Calculated properties

We ran PBEsol+SOC on Rb₂NaFeBr₆ (Fm3̄m, No. 225) (remark: not the ground state) and found that its net magnetic moment μ is 0.50 μB/atom.

We ran PBEsol+U on NaLuTe2 (R-3m) and found that its volume per atom is 29.7 Å³/atom.

When Lu₂GeTe (I4̄2d, No. 122) is calculated with PET-OMat-S (machine-learned potential), the bulk elastic modulus is 38 GPa.

We ran EV93 on Ca₂GeF₈ (C2/m, No. 12) (using the Sr₂GeF₈ cell parameters) and found that its theoretical E_g is 5.64 eV.

When Zn₂TiTe₄ (I4̄2m, No. 121) is calculated with DFT-PBEsol, the volume per atom is 30.0 Å³/atom.

When GaPO4 (P6222) is calculated with DFT-PBEsol, the E_form is -2.17 eV per atom. Experimentally, GaPO4 (trigonal, P3121) has a formation enthalpy of -2.441 eV/atom.

When Re₂AlGaSi₂ (P4mm, No. 99) is calculated with DFT-HSE06, the unit-cell edge length a is 3.168 Å, the unit-cell parameter c is 8.016 Å, the mass density is 10.84 g/cm3 and the average nearest-neighbor distance is 2.556 Å.

When BaGe₄O₉ (barium tetragermanate) (P321, No. 150) (biaxially strained by +1.6% in the (112̄0) plane) is calculated with DFT-r2SCAN, the unit-cell edge length a is 11.75 Å, the unit-cell parameter c is 4.831 Å, the mass density is 5.005 g/cm3, the average nearest-neighbor distance is 1.836 Å, the distance from germanium to the closest atom in its first coordination shell is 1.745 Å and the first-shell Ge bond distance (max.) is 1.916 Å. When unstrained BaGe4O9 (P321) is measured, a = 11.61, c = 4.74 Å (X-ray powder diffraction). When unstrained BaGe4O9 (hexagonal) is measured, the density is 5.09 g/cm³.

When Zr2GeAs3 (P-4m2) is calculated with r2SCAN+rVV10, the volume per atom is 18.9 Å³/atom.

We ran WC on CoNi₅ (Cmmm, No. 65) and found that its theoretical E_g is 0.00 eV.

When Ni3In2Se2 (R-3m) (-1% biaxial strain in the (0001) plane) is calculated with PBEsol+DMFT, the maximum long-time d-shell magnetic moment in the paramagnetic phase is 0.071 μB, the max. instantaneous d moment is 0.979 μB and the quasiparticle mass enhancement factor m*/m_b is 1.300.

We ran CAM-B3LYP on CaSe2 (Pnnm) and found that its theoretical direct gap E_g,dir is 5.466 eV.